DFT results

RbCsSe [F-43m]
functional: PBE
calculated band gap: 1.75 eV

Co2SiO4 [I-42d], element: Co
functional: PBEsol+U+V
mean U by linear response: 7.60 eV
mean V to the ligands by linear response: 1.19 eV
d share of the valence-band top by PBEsol+U+V: 14 %

Hf2Ba3O7 [I4/mmm]
functional: HSE06+D3
calculated least direct gap: 5.28 eV
density: 7.93 g/cm³
energy above competing phases: -1 meV/atom

Mn3Os3Si2P [P-62m]
functional: r²SCAN
largest atomic moment: 3.70 μB
magnetisation: 1.20 T
size of the spin polarisation at Fermi level: 68 %
lead of parallel spins over the best other order: 43 meV per magnetic atom

CoFe3ScLu [R3m]
functional: r²SCAN
magnetic moment: 1.15 μB per atom

ZrCa2Si6 [P-3m1]
functional: r²SCAN
density: 3.22 g/cm³
energy above competing phases: 154 meV/atom
cohesive energy: 4.56 eV/atom
states at Fermi level: 0.23 per eV per atom

SrLi2GeS4 [I-42m]
functional: PBE
formation energy: -1.26 eV per atom

IrYbB4 [Cmmm]
functional: r²SCAN
magnetic moment: 0.00 μB per atom

CuAu-ordered CuGaS2 [P-4m2]
functional: r2SCAN+rVV10
volume: 18.4 Å³ per atom
experimental value: CuGaS2 (I-42d): volume 18.72 Å³/atom (diffraction)

ZrNi2S4 [C2/m]
functional: r2SCAN+rVV10
calculated band gap: 0.23 eV

Rb2MnF6 (rubidium hexafluoromanganate(IV)) [P63mc]
functional: r2SCAN+U+rVV10
remark: the magnetic order is undecided
magnetic moment: 0.33 μB per atom

SnCrCs2Cl6 [C2/c]
functional: r2SCAN+U+rVV10
largest atomic moment: 3.43 μB
magnetisation: 0.00 T
lead of parallel spins over the best other order: -2 meV per magnetic atom

TaPt2Zn [P4/mmm]
functional: r²SCAN
shear modulus: 97.6 GPa
Young's modulus: 255 GPa

CoGd6Si3 [Immm]
functional: r²SCAN
formation energy: -0.55 eV per atom

Pb2MnF6 [I4/mmm]
functional: r2SCAN+U
magnetic moment: 0.00 μB per atom

NbCoF6 [P-1]
functional: r2SCAN+U
remark: the magnetic order is undecided
magnetic moment: 0.00 μB per atom

RhFe3 [Pm-3m]
functional: r²SCAN
largest atomic moment: 3.15 μB
magnetisation: 2.24 T
size of the spin polarisation at Fermi level: 66 %
lead of parallel spins over the best other order: 47 meV per magnetic atom
experimental value: Fe0.75Rh0.25 (alloy): saturation moment per atom 2.39 μB (0 K)

TlLuS2 [R-3m]
functional: PBE
magnetic moment: 0.00 μB per atom

Mn3O6H2 [Cm]
functional: r2SCAN+U
calculated band gap: 0.35 eV

K4Co2Ta2O11 [R-3m]
functional: r2SCAN+U
formation energy: -2.13 eV per atom

MnCoSe2 [R3m]
functional: r²SCAN
formation energy: -0.60 eV per atom

ScI3 [R-3]
functional: r2SCAN+rVV10
exfoliation energy: 12.5 meV/Å²

Ta2Re [P-3m1]
functional: r²SCAN
bulk modulus: 260 GPa

HfCoBi2O6 [R3]
functional: r2SCAN+U
density: 9.16 g/cm³
energy above competing phases: 53 meV/atom

GaAgI4 [I-4]
functional: r2SCAN+rVV10
density: 4.95 g/cm³
energy above competing phases: -27 meV/atom
cohesive energy: 2.48 eV/atom

tetragonal Heusler SnFeRh2
functional: r²SCAN
density: 10.57 g/cm³
energy above competing phases: -22 meV/atom
cohesive energy: 5.09 eV/atom
states at Fermi level: 0.26 per eV per atom

Ni9Fe3Zr2P7 [P-6]
functional: PBEsol
magnetic moment: 0.00 μB per atom

HfHgSe2 [P-3m1]
functional: r2SCAN+rVV10
formation energy: -1.13 eV per atom

LuHO (lutetium oxyhydride) [P4/nmm]
functional: HSE06
calculated least direct gap: 4.29 eV

MoTlCl4 [C2/c]
functional: r2SCAN+rVV10
magnetic moment: 0.00 μB per atom

Al3Gd [Pm-3m]
functional: r²SCAN
shear modulus: 71.1 GPa
Young's modulus: 165 GPa

Co6ScSiP3 [P-6m2]
functional: r²SCAN
bulk modulus: 207 GPa